Calculated properties

When the U2Rh2In(100) surface in P4/mbm, #127 (film 7.5 angstroms in thickness) is calculated with PBEsol, the average nearest-neighbor distance is 2.725 Å, the z_max − z_min of the slab's atomic positions is 5.986 Å and the shortest nearest-neighbor distance is 2.655 Å.

We ran HSEsol on an atomically thin sheet of Bi4Sb2Se4Te5 in Cm, #8 (2 layers thick) (remark: doubtful) and found that its E_vac − E_VBM is 5.46 eV.

We ran HSE06 on the Rb4Hg2O(110) surface in C2/m, #12 (film 4.1 angstroms in thickness) and found that its density of states within about 0.2 eV of the Fermi energy is 0.555 states/eV per atom.

When the hcp metallic silver(10-11) surface in P6_3/mmc, #194 (film 10.9 angstroms in thickness) is calculated with BEEF-vdW (remark: doubtful: it includes the strain energy of another functional's geometry), the surface energy γ is 0.78 J/m2. Experimentally, Ag (Fm-3m) has a mean surface energy of 1.14 J/m² (crystal-vapor).

We ran r²SCAN+D3(BJ) on a neutral V_Nb center in TaNb2WS8 in Imm2, #44 (24-site supercell) and found that its mean outward relaxation of the nearest neighbours around the defect is 0.059 Å and its largest displacement magnitude among host-lattice atoms is 0.098 Å.

When the (100) surface of ScGaAl in Pnma (9.9 Å film) is calculated with r²SCAN, the average nearest-neighbor distance is 2.637 Å, the z_max − z_min of the slab's atomic positions is 9.387 Å and the shortest nearest-neighbor distance is 2.495 Å.

We ran HSE06 on phi-AgIn2 in I4/mcm, #140 and found that its density of states within about 0.4 eV of the Fermi energy is 0.352 states/eV per atom.

When the Zr4Ta2C5(110) surface in C2/m, #12 (film 9.3 angstroms in thickness) is calculated with r²SCAN, the average nearest-neighbor distance is 2.165 Å, the z_max − z_min of the slab's atomic positions is 8.416 Å and the shortest nearest-neighbor distance is 2.038 Å.

We ran PBEsol on ZrCoGa2 in Cmcm and found that its bulk modulus is 152 GPa.

We ran GAM on manganese fluorotitanate in R-3, #148 and found that its largest local magnetic moment (spin contribution) is 4.605 μB.

We ran SG4 on Au2Bi3 in P6_3/mmc, #194 and found that its density of states within about 0.4 eV of the Fermi energy is 0.393 states/eV per atom.

We ran SevenNet-0+D3(BJ) (machine-learned potential) on tribarium silicate in P-43m, #215 and found that its average volume per atom is 18.6 Å^3/atom. In experiments on Ba3SiO5 (I4/mcm), the volume is 16.62 Å³/atom (diffraction).

When a neutral H_i center in CsCdN3O6 in R3, #146 (33-site supercell) is calculated with PBEsol, the net spin magnetisation per cell is 1 μB and the largest local magnetic moment (spin contribution) is 0.302 μB.

We ran PBEsol on a neutral V_In center in Sr2In in I4/mmm, #139 (27-site supercell) and found that its density of states within about 0.4 eV of the Fermi energy is 0.841 states/eV per atom.

When a (110) film of HfPtNiIn (about 9 Å thick, with Ga for the outermost In) is calculated with r²SCAN, the computed band gap Eg is 0.00 eV.

We ran HSE06 on BaHfP2 in R-3m, #166 and found that its density of states within about 0.2 eV of the Fermi energy is 0.084 states/eV per atom.